Calculated properties

SevenNet-0 (machine-learned potential) gives SnGe4Si7 [Cm] a compression modulus of 69 GPa.

DFT (PBEsol) predicts that the barium gallium tantalum oxide Ba₂GaTaO₆ [Fm3̄m, cubic] has a compression modulus of 169 GPa.

PET-OMat-S (machine-learned potential) predicts that YSc2In3N6 [Cm] has a compression modulus of 164 GPa.

SevenNet-l3i5 (machine-learned potential) predicts that the scandium gallium aluminum oxide ScGaAl₂O₆ [R32, rhombohedral] (R32 order with 75% unlike pairs) has a compression modulus of 208 GPa.

r2SCAN meta-GGA predicts that gallium antimonide [F4̄3m, cubic] (on the lattice of InSb) has a compression modulus of 17 GPa. Experiment gives unstrained GaSb (zincblende, F-43m) a bulk modulus of 56 GPa.

PET-OMAD-S+D3(BJ) (machine-learned potential) predicts that hexagonal barium chloride has a compression modulus of 41 GPa. As measured, BaCl2 (Pnma) has a bulk modulus of 47.2 GPa.

CHGNet 0.3.0 (machine-learned potential) gives La3FeAl2O9 [P4/mmm] a compression modulus of 178 GPa.

r²SCAN+D3(BJ) predicts that the scandium indium nitride Sc₃In₂N₅ [I4/mmm, tetragonal] has a compression modulus of 207 GPa.

SevenNet-0 (machine-learned potential) predicts that the gold copper antimonide Au₃Cu₅Sb₈ [P3̄m1, trigonal] has a compression modulus of 82 GPa.

PET-OMat-S (machine-learned potential) gives magnesium germanium nitride [P3m1, trigonal] a compression modulus of 125 GPa.

DFT (PBEsol) predicts that HfZrS4 [I-4m2] has a compression modulus of 58 GPa.

optB88-vdW predicts that CuPt-ordered In₂AsSb [R3m, rhombohedral] has a compression modulus of 41 GPa.

PET-MAD-S 1.6 (machine-learned potential) predicts that intermetallic BaAlGa [P6̄m2, hexagonal] has a compression modulus of 39 GPa.

GFN1-xTB (tight binding) predicts that gallium phosphide [F4̄3m, cubic] (on the lattice of InP) has a compression modulus of 30 GPa. Measurements on unstrained GaP (zinc blende, F-43m) find a bulk modulus of 87.5 GPa (single crystal, single-crystal XRD in diamond anvil cell).

DFT-LDA gives rock-salt zinc telluride a compression modulus of 69 GPa. As measured, ZnTe (zincblende, F-43m) has a bulk modulus of 51 GPa.

DFT (PBEsol) gives In₄P₂AsSb [P4̄m2, tetragonal] a compression modulus of 56 GPa.

SevenNet-0 (machine-learned potential) gives the indium gallium aluminum selenide InGa₂AlSe₆ [Cm, monoclinic] (remark: doubtful: it relaxed to a cell whose proportions differ from the given one's by over 8%) a compression modulus of 13 GPa.

PET-OMat-S (machine-learned potential) predicts that the potassium manganese hydride KMnH₃ [Pm3̄m, cubic] has a compression modulus of 34 GPa.

r2SCAN meta-GGA predicts that wurtzite boron phosphide [P6₃mc, hexagonal] has a compression modulus of 170 GPa. In experiments on BP (cubic zinc-blende, F-43m), the bulk modulus is 179 GPa (single crystal, 300 K, single-crystal synchrotron XRD in diamond anvil cell).

SevenNet-l3i5 (machine-learned potential) gives intermetallic Zr₂Ta₂WRe [C2/m, monoclinic] a compression modulus of 198 GPa.

PET-OMat-S (machine-learned potential) predicts that TiSiC2 [P-4m2] has a compression modulus of 173 GPa.

DFT (PBEsol) gives perovskite potassium tantalate a compression modulus of 204 GPa. Measurements on it find a bulk modulus of 230 GPa.

PET-OMat-S (machine-learned potential) predicts that Al₂Ga₄P₃As₃ [Pm, monoclinic] has a compression modulus of 69 GPa.

PET-OMat-S (machine-learned potential) predicts that the strontium manganese vanadium oxide Sr₂MnVO₆ [P4/mmm, tetragonal] has a compression modulus of 126 GPa.